DFT results

Q: What does HSE06 give for SnInZnCu₃O₆ in P2₁?
A: The formation enthalpy is -1.0 eV atom⁻¹.

Q: What does r2SCAN give for a (1 1 1)-oriented Ni₃Sm₃Sb₄ surface in I4̄3d (NM calculation)?
A: The E_surf is 1.2 J/m^2.

Task: estimate the r2SCAN result for Be₂BPN₄ in Pc.
Answer: K_0 267 GPa

Task: estimate the r2SCAN result for a (101̄0)-oriented Ga₃Ni surface in P3̄m1 (NM calculation).
Answer: E_surf 1.1 J/m^2

Q: What does r2SCAN give for Pd6Ga2B in P21/c?
A: The crystal density is 10.28 g cm⁻³, the E_coh per atom is 4.55 eV atom⁻¹ and the density of states at the Fermi level is 0.336 per eV per atom.

Q: What does the study of a defect (r²SCAN, against HSE06's band edges) give for the N(O) defect in δ-Y₂Si₂O₇ in Pnma?
A: The defect formation energy at mid-gap under the most favorable growth conditions is 1.70 eV.

Q: What does r²SCAN+rVV10 give for the (010) surface of AgMg3Pd(PO4)3 in Imma?
A: The E_surf is 0.9 J/m^2.

Q: What does r2SCAN give for the V(In)× defect in Ti₆In₂N₇ in P6₃/mmc (In-rich growth conditions)?
A: The E_form is 0.4 eV.

Task: estimate the r²SCAN+U result for CaNiGe2O6 in C2/c.
Answer: calculated band gap 3.3 eV

Task: estimate the r2SCAN result for Ba2Ir5Ga2 in R-3m.
Answer: volume 19 Å^3/atom

Task: estimate the G0W0 with spin-orbit coupling result for Cs2ZnSe2 in I4/mmm.
Answer: calculated band gap 3.9 eV

Task: estimate the r2SCAN result for Co₄LaKGe₂As₂ in P4/mmm.
Answer: magnetic moment per atom 0.0 μ_B/atom

Task: estimate the r2SCAN result for a (0 1 0)-oriented Ni₃La₂ surface in Cmce (NM calculation).
Answer: E_surf 0.8 J/m^2

Task: estimate the r2SCAN result for a (1 1 0)-oriented Re₅WHf₂Y surface in Cmcm.
Answer: E_surf 2.8 J/m^2

Task: estimate the r2SCAN result for Ti9Ta3Sn3C8As3 in Pm.
Answer: magnetic moment per atom 0.0 μ_B/atom

Q: What does r2SCAN give for Ni₉Co₁₂Te₄ in P4mm?
A: The K_0 is 109 GPa.

Task: estimate the r²SCAN+U result for TiNi₂Si₂O₈ in P1̄.
Answer: crystal density 4.16 g cm⁻³

Task: estimate the r²SCAN+U result for VSrSi₂O₆ in C2/c.
Answer: crystal density 4.07 g cm⁻³

Task: estimate the r²SCAN+rVV10 result for a (0 1 0)-oriented Mo₃Nb₂O₁₄ surface in Imm2 (remark: the crystal distorts in a learned potential).
Answer: semilocal IP 8.73 eV and CBM depth below vacuum (semi-local functional) 7.09 eV

As measured, PbSrO3 (Pnma) has a band gap of 1.76 eV (optical).
Task: estimate the HSE06 result for orthorhombic PbSrO₃ in Pnma.
Answer: calculated band gap 1.4 eV

Task: estimate the DD-r²SCANH with spin-orbit coupling result for TiGeO4 in P2/c.
Answer: calculated band gap 4.4 eV

Task: estimate the r2SCAN result for Sn₃InZr₂ in C2.
Answer: shear modulus μ 53 GPa and Young's modulus of elasticity 134 GPa

Task: estimate the r2SCAN result for a (0 1 0)-oriented HfNiLa₂O₆ surface in P2₁/c.
Answer: non-dissociative H₂ adsorption energy with the r2SCAN functional -0.11 eV

Q: What does r²SCAN+rVV10 give for InCdAsTe in R3m?
A: The K_0 is 50 GPa.